Compound, Space group, System, Functional, Remark, Calculated band gap Eg [eV], experiment
In₂Ga₂PBi₃, "Pmm2, No. 25", at the lattice parameters of In₂Al₂PBi₃, PBEsol, -, 0.00, -
chalcopyrite CdSnP2, I-42d, -, PBEsol, -, 0.36, band gap 1.2 eV
La₂FeCoSi₂, "P4̄m2, No. 115", "(001) biaxial strain, ε = -2.25%", LDA, -, 0.00, -
ZnInAlO₄, "Imma, No. 74", -, vdW-DF-cx+U, -, 2.32, -
ordered MgSe₀.₈Te₀.₂, "I4̄m2, No. 119", -, PBEsol, -, 1.81, -
rhombohedral BaTiO₃, -, "biaxially strained by +4.5% in the (0001) plane, cell otherwise fixed", GW (G₀W₀@LDA), -, 4.46, "unstrained BaTiO3 (perovskite, P4mm): band gap 3.3 eV (approximate)"
BiSbSe₃, -, "2D form, biaxial in-plane strain ε = +2.4%", HSE06, -, 0.94, -
PbSO₃, "P2₁/m, No. 11", -, HSE06@PBE, -, 4.42, -
SrPd5, P6/mmm, -, PBE, -, 0.00, -
ordered Hf₀.₇₅Zr₀.₂₅S₀.₇₅Se₁.₂₅, "P3m1, No. 156", "(0001) biaxial strain, ε = +2.4%", HSE06@PBE, -, 1.30, -
NbZrTaS₆, "P3m1, No. 156", -, PBEsol, -, 0.00, -
ScCu₂AlO₄, "P3̄m1, No. 164", at the lattice parameters of ScCu₂GaO₄, PBEsol, -, 1.77, -
ordered CuIn₀.₅Al₀.₅O₂, "P2/m, No. 10", -, HSE06, -, 2.52, -
HfSiC₂, "P3m1, No. 156", at the lattice parameters of TiSiC₂, WC, -, 0.78, -
ordered Hf₀.₇₅Ti₀.₂₅O₂, "Cmmm, No. 65", -, PBE, -, 1.72, -
perovskite BaSnO₃, -, under uniaxial strain of +1% in the [111] direction, PBE0@PBE, -, 3.23, "unstrained BaSnO3 (perovskite, Pm-3m): band gap 3.1 eV"
VSnTe₄, "P2/m, No. 10", -, HSEsol, not the ground state, 0.00, -
ordered Ti₀.₅Zr₀.₅S₂, "P3m1, No. 156", "[112̄0] axis strained by +1.5%, remaining dimensions unchanged", HSE06, -, 1.00, -
In₂AlAs₃, "I4̄m2, No. 119", -, PBE+D3(BJ), -, 0.34, -
MgMn₃S₄, "P4̄m2, No. 115", -, HSE06, -, 3.27, -
CoZnSiO₄, "Imma, No. 74", "(100) biaxial strain, ε = -1%", PBEsol, -, 0.58, -
MgSnS₂, -, 2D form, HSE06, -, 2.23, -
BiPSeTe₂, -, 2D form, HSE03, -, 0.91, -
AuCu₂I₃, "P3m1, No. 156", -, PBE+D3(BJ), -, 0.58, -
YGaAlN₃, "Imm2, No. 44", at 4 GPa, PBEsol, -, 1.58, -
MoCrNi₂, "P4/mmm, No. 123", -, PBE, doubtful, 0.00, -
La2MoN2O2, P-6m2, at 20 GPa, PBEsol, -, 0.00, -
Na₃CuO₂, "Ibam, No. 72", -, GLLB-SC, -, 3.38, -
AgGaSeS, I212121, -, PBE0@PBE, -, 2.51, "AgGaSeS (alloy, I-42d): band gap 2.33 eV (nanostructure, UV-vis absorption edge extrapolation)"
ordered K₀.₅Na₀.₅NbO₃, "R3m, No. 160", -, HSE03, -, 3.65, -
Mo₃SSe₂Te₃, -, 2D form, LDA, -, 0.00, -
ordered Hf₀.₅Ti₀.₅GeO₄, "Cm, No. 8", -, PBE, -, 2.81, -